Q: What does DFT-r2SCAN give for monoclinic Hg2MgTeO6 (C2/m)?
A: The atomic volume is 11.9 Å³/atom.

Task: estimate the r2SCAN+D4 result for ZrGeTe4 (Cmc21).
Answer: atomic volume 30.4 Å³/atom
Experiment gives ZrGeTe4 (Cmc21) a volume of 29.04 Å³/atom (150 K, diffraction).

Q: What does DFT-PBEsol give for tetragonal Cu3LiS (P4/nmm)?
A: The atomic volume is 12.8 Å³/atom.

Q: What does r2SCAN+rVV10 give for tetragonal BiTl3Hg (I4mm)?
A: The atomic volume is 29.0 Å³/atom.

Q: What does r2SCAN+rVV10 give for rhombohedral Bi2PbTe2 (R-3m)?
A: The atomic volume is 33.6 Å³/atom.

Q: What does DFT-PBEsol give for tetragonal Pd2Sr2H (P4/mmm)?
A: The atomic volume is 19.9 Å³/atom.

Task: estimate the DFT-r2SCAN result for B1 GdN.
Answer: atomic volume 15.4 Å³/atom
As measured, it has a volume of 15.62 Å³/atom (diffraction).

Q: What does r2SCAN+D3 give for SiS2 (I4/mcm)?
A: The atomic volume is 26.1 Å³/atom.
In experiments on SiS2 (I-42d), the volume is 21.34 Å³/atom (diffraction).

Q: What does DFT-r2SCAN give for hexagonal SnCuTh (P-6m2)?
A: The atomic volume is 23.8 Å³/atom.

Q: What does DFT-r2SCAN give for hexagonal Be3Cu (P6_3/mmc)?
A: The atomic volume is 8.8 Å³/atom.

Q: What does r2SCAN+U give for CoF3 (C2/c)?
A: The atomic volume is 12.0 Å³/atom.
In the lab, CoF3 (R-3c) shows a volume of 12.09 Å³/atom (diffraction).

Q: What does DFT-r2SCAN give for TcRh2 (P-3m1)?
A: The atomic volume is 13.9 Å³/atom.

Task: estimate the DFT-r2SCAN result for L10 CoNi (P4/mmm).
Answer: atomic volume 10.6 Å³/atom

Task: estimate the DFT-PBEsol result for rhombohedral Zr2B2S (R-3m).
Answer: atomic volume 12.9 Å³/atom

Task: estimate the r2SCAN+rVV10 result for orthorhombic Ga2SrI4 (Cmmm).
Answer: atomic volume 39.3 Å³/atom

Task: estimate the DFT-r2SCAN result for NaMg2Pt2 (I4/mmm).
Answer: atomic volume 20.4 Å³/atom